Calculated properties

| Formula | Symmetry | Functional | Result | experimental value |
|---|---|---|---|---|
| InGaP2 | Amm2 | DFT-r2SCAN | crystallographic density D_x 4.474 g/cm^3; mean nearest-neighbour (NN) spacing 2.417 Å; lattice parameter a 4.006 Å; lattice parameter b 16.06 Å; lattice constant c 11.38 Å; average distance from P to its 4 nearest neighbors 2.461 Å | - |
| antiperovskite Ca3PbO | - | DFT-PBE | crystallographic density D_x 4.913 g/cm^3; mean nearest-neighbour (NN) spacing 2.641 Å; lattice parameter a 4.878 Å; average distance from Ca to its 2 nearest neighbors 2.439 Å | a = 4.85 Å (single crystal, 295 K, single-crystal X-ray diffraction) |
| Mg4SO3 | Pm-3m | DFT-PBE | crystallographic density D_x 3.066 g/cm^3; mean nearest-neighbour (NN) spacing 2.290 Å; lattice parameter a 4.579 Å; average distance from O to its 6 nearest neighbors 2.290 Å; average distance from S to its 6 nearest neighbors 2.290 Å | - |
| GeSc2S4 | I-4m2 | DFT-PBE | crystallographic density D_x 3.310 g/cm^3; mean nearest-neighbour (NN) spacing 2.560 Å; lattice parameter a 5.269 Å; lattice constant c 10.51 Å; average distance from S to its 4 nearest neighbors 2.623 Å | - |
| Y2Al3In3N8 | R-3m | DFT-PBEsol | crystallographic density D_x 6.506 g/cm^3; mean nearest-neighbour (NN) spacing 2.214 Å; lattice parameter a 3.195 Å; lattice constant c 61.95 Å; average distance from In to its 6 nearest neighbors 2.316 Å; average distance from Al to its 6 nearest neighbors 2.145 Å | - |
| RbNaO2 | Pmmn | DFT-r2SCAN | crystallographic density D_x 3.366 g/cm^3; mean nearest-neighbour (NN) spacing 2.063 Å; lattice parameter a 3.833 Å; lattice parameter b 5.439 Å; lattice constant c 19.95 Å; average distance from Na to its 6 nearest neighbors 2.454 Å | - |
| Li2TaNbO6 | R3 | DFT-PBEsol | crystallographic density D_x 6.062 g/cm^3; mean nearest-neighbour (NN) spacing 1.931 Å; lattice parameter a 5.138 Å; lattice constant c 13.79 Å; average distance from Nb to its 6 nearest neighbors 1.992 Å; average distance from Ta to its 6 nearest neighbors 1.994 Å | - |
| Cd3ZnTe2Se2 | Cmm2 | DFT (LDA) | crystallographic density D_x 5.924 g/cm^3; mean nearest-neighbour (NN) spacing 2.558 Å; lattice parameter a 8.628 Å; lattice parameter b 8.691 Å; lattice constant c 6.099 Å; average distance from Te to its 4 nearest neighbors 2.714 Å | - |
| Na5Li3HfO6 | R3 | DFT-PBEsol | crystallographic density D_x 3.864 g/cm^3; mean nearest-neighbour (NN) spacing 2.080 Å; lattice parameter a 5.789 Å; lattice constant c 18.23 Å; average distance from Li to its 4 nearest neighbors 2.108 Å; average distance from Na to its 4 nearest neighbors 2.324 Å | - |
| Rb2Ag8Te3Se3 | Pmm2 | DFT-PBEsol | crystallographic density D_x 6.829 g/cm^3; mean nearest-neighbour (NN) spacing 2.796 Å; lattice parameter a 4.337 Å; lattice parameter b 10.57 Å; lattice constant c 8.769 Å; average distance from Rb to its 4 nearest neighbors 3.527 Å | - |
| Sr4HfZrTi2O12 | I4/mmm | DFT-PBE | crystallographic density D_x 5.658 g/cm^3; mean nearest-neighbour (NN) spacing 2.165 Å; lattice parameter a 8.085 Å; lattice constant c 8.154 Å; average distance from Hf to its 6 nearest neighbors 2.065 Å; average distance from Zr to its 6 nearest neighbors 2.066 Å | - |
| Na4Br3F | Pm-3m | DFT-PBE | crystallographic density D_x 2.946 g/cm^3; mean nearest-neighbour (NN) spacing 2.912 Å; lattice parameter a 5.825 Å; average distance from F to its 6 nearest neighbors 2.912 Å; average distance from Br to its 6 nearest neighbors 2.912 Å | - |
| Cd2P3I | C2/c | DFT-PBE | crystallographic density D_x 4.975 g/cm^3; mean nearest-neighbour (NN) spacing 2.488 Å; lattice parameter a 8.379 Å; lattice parameter b 9.415 Å; lattice constant c 7.630 Å; angle β between the conventional lattice vectors a and c 99.52 ° | a = 8.243, b = 9.334, c = 7.516 Å (on the paper's own axes) |
| GePb3C3Sn | Cm | DFT-PBEsol | crystallographic density D_x 8.648 g/cm^3; mean nearest-neighbour (NN) spacing 2.284 Å; lattice parameter a 7.793 Å; lattice parameter b 7.734 Å; lattice constant c 6.635 Å; angle β between the conventional lattice vectors a and c 125.4 ° | - |
| Sc6AlIn3N10 | Amm2 | DFT-r2SCAN | crystallographic density D_x 5.595 g/cm^3; mean nearest-neighbour (NN) spacing 2.196 Å; lattice parameter a 4.523 Å; lattice parameter b 4.524 Å; lattice constant c 22.67 Å; average distance from In to its 6 nearest neighbors 2.290 Å | - |
| NaLiTaNbO6 | R3 | DFT-r2SCAN | crystallographic density D_x 5.869 g/cm^3; mean nearest-neighbour (NN) spacing 1.966 Å; lattice parameter a 5.326 Å; lattice constant c 13.81 Å; average distance from Li to its 6 nearest neighbors 2.202 Å; average distance from Na to its 6 nearest neighbors 2.387 Å | - |